First-principles data

DFT-PBEsol run on SiZrO4 (Cmmm) finished: density = 4.952 g/cm³, mean distance to the nearest neighbour = 1.849 Å, lattice constant a = 6.361 Å, lattice constant b = 6.543 Å, lattice constant c = 2.954 Å, mean distance from the Si site to its 6 nearest neighbours = 1.840 Å; vs observed: SiZrO4 (tetragonal, I41/amd): density 4.56 g/cm³ (293 K)
DFT-PBE run on Ti7Cu3Al4 (#99), -3% biaxial strain in the (001) plane, other dimensions held finished: density of states within about 0.4 eV of the Fermi level = 0.918 states/eV per atom, mean in-plane stress, positive in tension = -8.492 GPa
PBE+U run on GdCo4C (#191) finished: largest spin moment on one atom = 7.000 μB
DFT-PBEsol run on cubic perovskite CsHgF3 (#221) (remark: without LO-TO splitting) finished: top optical phonon = 353 cm-1
WC+SOC run on dhcp Au (remark: doubtful) finished: mean Fermi velocity = 12.26 10⁵ m/s
DFT (r2SCAN) run on WMoO6, 2D slab, -1% biaxial strain in its plane (remark: doubtful) finished: ionization energy = 8.9 eV
DFT-PBEsol run on Ga5BP6 (#156) finished: calculated smallest direct gap = 0.643 eV
DFT (r2SCAN) run on AuAg9In2 (Cmmm), at 3 GPa finished: volume = 18 Å³/atom
PW91 run on VSe2, 2D slab (remark: doubtful) finished: net moment = 0.2 μB/atom
DFT-PBEsol run on TaTi2NbO8 (#47) (remark: doubtful) finished: volume = 11 Å³/atom
DFT (r2SCAN) run on Cr2MoO9 (#123), at 10 GPa finished: calculated band gap = 0.0 eV
DFT-PBE run on Pd4Se (#114), +1% biaxial strain in the (001) plane finished: density of states within about 0.2 eV of the Fermi level = 0.485 states/eV per atom
DFT-PBE run on MgCdSn2Se4 (#65) finished: energy of formation = -0.6 eV/atom
DFT-PBE run on BaSrHfTiO6 (#216), +2.4% biaxial strain in the (110) plane finished: volume = 14 Å³/atom
PET-OMAD-S (machine-learned potential) run on B2 YRh, -1.5% uniaxial strain along [001] finished: lowest optical phonon at the zone centre (negative if imaginary) = 147.8 cm⁻¹
HSEsol run on Na12Au2CuAgO8 (#38), -3% biaxial strain in the (001) plane, other dimensions held finished: calculated smallest direct gap = 3.028 eV
DFT-PBE run on TaMoO4 (#14), +1.12% shear strain between [001] and [010] finished: mean distance to the nearest neighbour = 2.027 Å, shortest distance from Mo to its first shell of neighbours = 2.087 Å, longest distance from Mo to its first shell of neighbours = 2.161 Å
hybrid DFT (HSE06) run on HgNiCl4, 2D slab finished: net moment = 0.3 μB/atom
DFT-PBEsol run on Co3Pd (P-6m2) finished: density of states within about 0.2 eV of the Fermi level = 0.978 states/eV per atom, mean Fermi velocity = 3.042 10⁵ m/s, spin polarisation near the Fermi level = -68.36 %, largest spin moment on one atom = 1.835 μB
DFT-PBEsol run on BaSnTi2O6 (#25) finished: energy of formation = -2.8 eV/atom
DFT-PBEsol run on SrSnSe2 (#227) (remark: doubtful: it includes the strain energy of another functional's geometry) finished: energy relative to the R-3m order = -0.032 meV/atom
DFT (r2SCAN) run on CdFe2B2O7 (#167) finished: largest spin moment on one atom = 3.990 μB
EAM (force field) run on CoCu3 (Cmme) (remark: without LO-TO splitting) finished: top optical phonon = 289 cm-1
DFT-PBEsol run on GeSiO4 (#65), +0.8% biaxial strain in the (001) plane finished: longest distance from Si to its first shell of neighbours = 1.818 Å, strain normal to the (001) plane = -0.446 %
DFT-PBEsol run on LaSc2Ga3N6 (#156) finished: density of states within about 0.4 eV of the Fermi level = 0.120 states/eV per atom
AM05 run on InGaP2 (#156), +1.6% biaxial strain in the (0001) plane finished: calculated smallest direct gap = 0.384 eV; vs observed: unstrained InGaP2 (alloy, F-43m): band gap 1.9 eV (295 K)
DFT-PBEsol run on MnCoPb (#216), on the lattice of MnCoSb finished: calculated band gap = 0.0 eV
SevenNet-0 (machine-learned potential) run on Ba2PTaO6 (#123) (remark: doubtful: it relaxed to a cell whose proportions differ from the given one's by over 8%) finished: volume = 15 Å³/atom
PET-OMat-S (machine-learned potential) run on LaCeH6 (#166), -1.2% biaxial strain in the (11-20) plane finished: volume = 10 Å³/atom
DFT-PBE run on CdHgTe2 (#156), at 2 GPa (remark: without LO-TO splitting) finished: top optical phonon = 151 cm-1
PBE+U run on Ag2TlVF7 (Imma) finished: net moment = 0.1 μB/atom
DFT-PBEsol run on Co3PtNiSi5 (P4mm) finished: density of states within about 0.2 eV of the Fermi level = 0.672 states/eV per atom, spin polarisation near the Fermi level = -42.47 %, largest spin moment on one atom = 0.548 μB